Simulation summary

RuTi3 in Pm-3n, no. 223 by PET-MAD-S 1.6 (machine-learned potential) (remark: without LO-TO splitting) => ω_max(Γ) 312 cm⁻¹
SnGe2SiSe8 in P-4 by HSE06 hybrid DFT => calculated band gap Eg 2.36 eV
HgZn2MgSe4 in Fmm2, no. 42 by HSE06 hybrid DFT => ΔE vs. I-4 order 5.524 meV atom⁻¹
Sr2HfMoO6 in Fm-3m by AM05 (remark: doubtful: it includes the strain energy of another functional's geometry) => heat of formation -2.79 eV/atom
La4Cu4As3P in Imm2 by r2SCAN meta-GGA => electronic DOS in a window of about ±0.4 eV centered on the Fermi energy 0.584 states/eV per atom
Ta2NiCl12 in P-1, no. 2, under uniaxial strain of -3.6% in the [100] direction by r2SCAN+rVV10 (remark: doubtful) => orientationally averaged effective hole mass (harmonic average) 3.885 m₀
Cs2InBr5 in P4/mmm by PET-OMat-S (machine-learned potential) => elastic stiffness coefficient c44 2.13 GPa, Poisson's ratio (Voigt–Reuss–Hill average) 0.308, polycrystalline longitudinal sound velocity 1.917 km s⁻¹, speed of sound (shear waves, polycrystal) 1.010 km s⁻¹, θD from the mean sound velocity 95.23 K
In4AgNi3 in Im-3m, no. 229, +0.75% shear deformation between [001] and [110] by DFT-LDA => electronic DOS in a window of about ±0.2 eV centered on the Fermi energy 0.393 states/eV per atom
Ba2ZnWO6 in Fm-3m by GGA-PBEsol => cell volume per atom 13.2 Å³ per atom; vs observed: volume = 13.37 Å³/atom (diffraction)
Pd2TeSe6 in P-31m by TM (remark: doubtful) => electronic DOS in a window of about ±0.2 eV centered on the Fermi energy 0.405 states/eV per atom
ZnNiAs in Pmn2_1, no. 31 by r2SCAN meta-GGA => electronic DOS in a window of about ±0.4 eV centered on the Fermi energy 0.402 states/eV per atom, ΔE relative to F-43m 73.90 meV atom⁻¹
Sn2SrSe3 in Immm, no. 71 by GGA-PBEsol => Hill shear modulus 24.25 GPa, Hill-averaged Young's modulus 62.94 GPa, Poisson's ratio (Voigt–Reuss–Hill average) 0.297, polycrystalline longitudinal sound velocity 3.877 km s⁻¹, speed of sound (shear waves, polycrystal) 2.081 km s⁻¹
Al6CrHf in P4/mmm, no. 123, 120° magnetic spiral by SOGGA => magnetic moment 0.00 μB per atom
VCoSc2O6 in R3, no. 146 by HLE16 => highest spin magnetic moment among all atomic sites 2.542 μ_B
AlFe4Co8Si3 in Pm-3m, no. 221, (001)-plane biaxial strain: +3%, cell clamped out of plane by GGA-PBEsol => calculated band gap Eg 0.00 eV
Ru2Co4Ag in R3m by r2SCAN meta-GGA (remark: doubtful: it includes the strain energy of another functional's geometry) => heat of formation 0.27 eV/atom
InGeP in Cm, no. 8 by HSE06 hybrid DFT => electronic DOS in a window of about ±0.2 eV centered on the Fermi energy 0.275 states/eV per atom
WNb2VSi4 in Pmmm, no. 47, under 12 GPa by SevenNet-l3i5 (machine-learned potential) (remark: doubtful: it relaxed to a cell whose proportions differ from the given one's by over 8%) => cell volume per atom 14.1 Å³ per atom
Ru2Hf2SiGe3 in Amm2, no. 38 by PET-OMat-S (machine-learned potential) => lowest optical phonon frequency at Γ (imaginary shown as negative) 58.93 cm⁻¹
Ag6TaSb in P4/mmm, no. 123 by MACE-MPA-0 (machine-learned potential) => Hill shear modulus 20.48 GPa, Hill-averaged Young's modulus 56.74 GPa, elastic stiffness coefficient c11 113.0 GPa, elastic stiffness coefficient c12 63.32 GPa, elastic stiffness coefficient c13 76.52 GPa, elastic stiffness coefficient c33 87.02 GPa
Ti2HfC2 in P3m1, no. 156 by r2SCAN meta-GGA => heat of formation -0.85 eV/atom
Al2CuS3I in Cm, no. 8, under uniaxial strain of +1.5% in the [100] direction by HSE03 => calculated band gap Eg 2.60 eV
CuVTe2 in P2_1/m, no. 11, collinear uudd ordering by DFT-LDA => magnetic moment 0.00 μB per atom
BiAu2Cs4P in Amm2, no. 38 by rSCAN => orientationally averaged effective hole mass (harmonic average) 1.027 m₀
NiCaBr6 in R-3, no. 148 by PET-OMAD-S (machine-learned potential) => cell volume per atom 26.2 Å³ per atom
Pt2InYO7 in Imma, no. 74 by SevenNet-l3i5 (machine-learned potential) => cell volume per atom 12.1 Å³ per atom
AlH3 in R-3c, at 15 GPa by MACE-MPA-0 (machine-learned potential) => cell volume per atom 6.9 Å³ per atom; vs observed: AlH3 (Pnnm) at ambient pressure: volume = 9.52 Å³/atom (293 K, diffraction)
AgPt in Fd-3m, no. 227 by DFT-LDA (remark: doubtful) => electronic DOS in a window of about ±0.2 eV centered on the Fermi energy 0.506 states/eV per atom
Sc5Sb4S in I4/m by SOGGA => cell volume per atom 22.7 Å³ per atom
CsCl-type BaO in Pm-3m, no. 221 by B1WC => calculated band gap Eg 3.06 eV; vs observed: BaO (rocksalt, Fm-3m): band gap = 4.0 eV
C6F4BrNO in P21 by HSE06+D3(BJ) (remark: doubtful) => conduction-band effective mass 3.29 m₀
Zn3Ni2Nb2 in C2/m, no. 12 by GGA-PBEsol => cell volume per atom 13.8 Å³ per atom